Calculated properties

Compound	Symmetry	Case	Functional	Result	experiment
AgAsS₂	R3̄	-2% (0001) biaxial strain	DFT-PBEsol	lattice constant a 13.47 Å; c-axis length 9.397 Å; mass density 5.000 g/cm^3; ⟨d_NN⟩ 2.335 Å; minimum first-shell distance around Ag 2.547 Å; first-shell Ag bond distance (max.) 2.656 Å	unstrained AgAsS2 (trechmannite, R-3): a = 13.967, c = 9.135 Å (synthetic, hexagonal axes), density 4.7 g/cm³
MnTi₂Ca₂O₈	C2/m	+2% (001) biaxial strain	DFT-PBEsol	lattice constant a 11.25 Å; length of lattice vector b 6.147 Å; c-axis length 4.860 Å; mass density 3.807 g/cm^3; ⟨d_NN⟩ 1.960 Å; minimum first-shell distance around Ti 1.909 Å	-
CdSnO2	P4/nmm	-	rev-vdW-DF2	lattice constant a 4.053 Å; c-axis length 8.006 Å; mass density 6.644 g/cm^3; ⟨d_NN⟩ 2.241 Å	-
TiZrN₂	R3̄m	+1.6% (0001) biaxial strain	DFT-PBE	lattice constant a 3.187 Å; c-axis length 30.27 Å; mass density 6.253 g/cm^3; ⟨d_NN⟩ 2.219 Å; minimum first-shell distance around Zr 2.272 Å; first-shell Zr bond distance (max.) 2.282 Å	-
Fe₄Ti₆Hf₃As	P6₃/mmc	-	DFT-PBE	lattice constant a 8.154 Å; c-axis length 7.878 Å	-
rhombohedral Al4C3	R-3m	+1.5% biaxial strain in the (0001) plane	DFT-PBE	lattice constant a 3.404 Å; c-axis length 25.01 Å; mass density 2.857 g/cm^3; ⟨d_NN⟩ 1.985 Å; minimum first-shell distance around C 1.927 Å; first-shell C bond distance (max.) 2.204 Å	unstrained Al4C3 (D71, R-3m): a = 3.33, c = 24.94 Å; unstrained Al4C3 (R-3m): density 2.99 g/cm³ (theoretical density)
Zn₃Mn	P4/mmm	-0.8% (001) biaxial strain	DFT-PBE	lattice constant a 3.847 Å; c-axis length 3.692 Å; mass density 7.628 g/cm^3; ⟨d_NN⟩ 2.666 Å; minimum first-shell distance around Zn 2.666 Å; first-shell Zn bond distance (max.) 2.720 Å	-
TiZrSi₄	C2/m	+0.5% (010) biaxial strain	DFT-r2SCAN	lattice constant a 14.33 Å; length of lattice vector b 3.605 Å; c-axis length 7.267 Å; mass density 4.449 g/cm^3; ⟨d_NN⟩ 2.519 Å; minimum first-shell distance around Si 2.335 Å	-
Pb4S3Se	R-3m	-3% biaxial strain in the (0001) plane	DFT-PBEsol	lattice constant a 4.082 Å; c-axis length 42.56 Å; mass density 8.143 g/cm^3; ⟨d_NN⟩ 2.939 Å; minimum first-shell distance around Se 3.010 Å; first-shell Se bond distance (max.) 3.010 Å	-
Al₂AuInP₄	Pmm2	-	DFT-PBEsol	lattice constant a 3.890 Å; length of lattice vector b 7.614 Å; c-axis length 5.835 Å; mass density 4.705 g/cm^3; ⟨d_NN⟩ 2.384 Å; minimum first-shell distance around P 2.355 Å	-
SnSi₃CGe₃	Cm	-1.5% (001) biaxial strain	DFT-PBEsol	lattice constant a 12.37 Å; length of lattice vector b 3.783 Å; c-axis length 6.688 Å; mass density 4.652 g/cm^3; ⟨d_NN⟩ 2.174 Å; minimum first-shell distance around Si 1.886 Å	-
Al₂In₃AsSb₄	R3m	-	DFT-PBEsol	lattice constant a 4.442 Å; c-axis length 54.58 Å; mass density 5.128 g/cm^3; ⟨d_NN⟩ 2.693 Å	-
Ti₇ZrN₈	P2/m	under uniaxial strain of +3.6% in the [001] direction	DFT-PBEsol	lattice constant a 5.176 Å; length of lattice vector b 2.975 Å; c-axis length 10.34 Å; mass density 5.707 g/cm^3; ⟨d_NN⟩ 2.107 Å; minimum first-shell distance around N 2.074 Å	-
Sn₂Cu₃Ni₃	Amm2	+0.75% (001) biaxial strain	DFT-PBEsol	lattice constant a 4.278 Å; length of lattice vector b 5.396 Å; c-axis length 9.117 Å; mass density 9.534 g/cm^3; ⟨d_NN⟩ 2.543 Å; minimum first-shell distance around Sn 2.619 Å	-
CuPbCs₂Br₆	Fm3̄m	-	DFT-r2SCAN	lattice constant a 11.04 Å; mass density 5.017 g/cm^3; ⟨d_NN⟩ 2.894 Å	-
Co₂NiB	Pnma	+0.75% (001) biaxial strain	DFT-PBEsol	lattice constant a 5.193 Å; length of lattice vector b 6.577 Å; c-axis length 4.264 Å; mass density 8.546 g/cm^3; ⟨d_NN⟩ 2.016 Å; minimum first-shell distance around Ni 2.012 Å	-
HfAg5Sn2	Pmm2	+2% biaxial strain in the (100) plane	DFT-r2SCAN	lattice constant a 4.621 Å; length of lattice vector b 6.009 Å; c-axis length 5.724 Å; mass density 9.981 g/cm^3; ⟨d_NN⟩ 2.914 Å; minimum first-shell distance around Hf 2.942 Å	-
Ge11Si	Cm	+0.5% biaxial strain in the (010) plane	DFT-PBEsol	lattice constant a 17.48 Å; length of lattice vector b 4.004 Å; c-axis length 8.065 Å; mass density 5.002 g/cm^3; ⟨d_NN⟩ 2.449 Å; minimum first-shell distance around Si 2.423 Å	-
La2Zn17	R-3m	+0.75% uniaxial strain along [1-100]	DFT-PBE	lattice constant a 9.178 Å; c-axis length 13.32 Å; mass density 7.157 g/cm^3; ⟨d_NN⟩ 2.670 Å; minimum first-shell distance around La 3.175 Å; first-shell La bond distance (max.) 3.504 Å	unstrained La2Zn17 (R-3m): a = 9.132, c = 13.334 Å (diffraction)
TaPbS3Te	P3m1	at 0.5 GPa	r2SCAN+D3(BJ)	lattice constant a 3.435 Å; c-axis length 14.20 Å; mass density 7.001 g/cm^3; ⟨d_NN⟩ 2.683 Å; mean bond length between the Pb site and its 3 nearest neighbours 2.617 Å	-
RuTiHf₂N₄	Pmmm	-	DFT-PBE	lattice constant a 3.162 Å; length of lattice vector b 4.445 Å; c-axis length 6.171 Å; mass density 10.76 g/cm^3; ⟨d_NN⟩ 2.186 Å	-
Fe₂Mn	C2/m	-0.75% (001) biaxial strain	DFT-PBEsol	lattice constant a 7.657 Å; length of lattice vector b 3.416 Å; c-axis length 2.457 Å; mass density 9.003 g/cm^3; ⟨d_NN⟩ 2.401 Å; minimum first-shell distance around Fe 2.387 Å	-
plumbous oxide (PbO)	Pmn2₁	+0.75% (010) biaxial strain	rev-vdW-DF2	lattice constant a 3.555 Å; length of lattice vector b 6.029 Å; c-axis length 3.597 Å; mass density 9.617 g/cm^3; ⟨d_NN⟩ 2.249 Å; minimum first-shell distance around O 2.249 Å	unstrained PbO (litharge, P4/nmm): density 9.334 g/cm³ (300 K, X-ray cell volume)
InCoNi	P6₃/mmc	P = 16 GPa	DFT-PBE	lattice constant a 4.212 Å; c-axis length 4.999 Å; mass density 10.05 g/cm^3; ⟨d_NN⟩ 2.454 Å; minimum first-shell distance around In 2.432 Å; first-shell In bond distance (max.) 2.734 Å	-